r²SCAN predicts that ZrCo3BeB (P6/mmm) has a net moment of 0.05 μB per atom. r²SCAN predicts that TlScF4 (I4/mcm) has a density of 5.40 g/cm³ and a cohesive energy of 5.08 eV/atom. r2SCAN+rVV10 predicts that NaInSe2 (R-3m) has a volume of 23.6 Å³ per atom. Experimentally, NaInSe2 (R-3m) has a volume of 23.79 Å³/atom (diffraction). GW (G0W0 from r2SCAN) predicts that BiHgO2I (P21/m) (start: r²SCAN) has a theoretical band gap of 2.72 eV.